- Ag1 Zr2 [#139]: r2SCAN rigidity modulus 42 GPa, Young modulus 112 GPa
- Ag1 Ba1 In1 P2 [#119]: r²SCAN+rVV10 magnetization M 0.00 μ_B/atom
- MnGeTe3 [C2/m]: r2SCAN volume per atom 30.3 Å^3/atom
- Ni1 Sn1 Yb1 [#62]: r2SCAN volume per atom 20.0 Å^3/atom [experiment: volume = 19.56 Å³/atom (diffraction)]
- Hf2Te [C2/m]: r²SCAN+rVV10 volume per atom 23.8 Å^3/atom
- Cs2 Cu1 S4 V1 [#70], spin polarization neglected: PBE volume per atom 30.8 Å^3/atom
- F13 K3 Pd4 [#139]: r2SCAN maximum local magnetic moment 1.19 μB, μ0M 0.00 T, ferromagnetic stabilization energy relative to the lowest competing magnetic order -362 meV per magnetic atom
- MgSiF6 [P312]: r2SCAN ρ 3.37 g/cc, formation energy with respect to competing phases 32 meV per atom, cohesive energy 5.04 eV per atom
- Al2 Fe1 Rh1 [#139]: r2SCAN ρ 6.81 g/cc, cohesive energy 5.00 eV per atom, density of states at the Fermi level 0.225 per eV per atom
- Be1 La1 Si1 [#187]: PBE magnetization M 0.16 μ_B/atom
- Bi1 Fe2 Gd1 O6 [#31]: r2SCAN formation energy from the elements -2.10 eV per atom
- In1 Rh2 Ta1 [#225]: r2SCAN formation energy from the elements -0.47 eV per atom
- lithium peroxide (Li2O2) [#14]: HSE06 calculated bandgap 5.08 eV [experiment: Li2O2 (P63/mmc): optical gap = 3.0 eV (powder, 295 K, UV/Vis diffuse reflectance)]
- B1 Nb2 Si2 Ta3 [#69]: PBE formation energy from the elements -0.65 eV per atom
- Cu1 F6 Fe1 Na1 [#5]: r2SCAN formation energy from the elements -2.44 eV per atom
- Cs3Hg2Cl7 [Amm2]: HSE06 calculated bandgap 3.64 eV
- cementite (iron carbide) [#62]: r2SCAN calculated bandgap 0.00 eV [experiment: band gap = 0 eV (a metal, no gap)]
- Au6 Eu1 Si3 [#65]: r2SCAN formation energy from the elements -0.30 eV per atom
- Li1 Ni3 O4 [#71]: r2SCAN (remark: the magnetic order is undecided) magnetization M 0.00 μ_B/atom
- As1 O3 Tl1 [#114], spin polarization neglected: r²SCAN+rVV10 formation energy from the elements -1.25 eV per atom
- Au2 Si2 Tb1 [#139]: r2SCAN formation energy from the elements -0.61 eV per atom
- patronite vanadium tetrasulfide: r2SCAN formation energy from the elements -0.66 eV per atom
- vanadium oxydifluoride (VOF2) [#9]: r2SCAN formation energy from the elements -2.98 eV per atom
- F6 Ga1 K1 Rb2 [#146]: r2SCAN volume per atom 17.8 Å^3/atom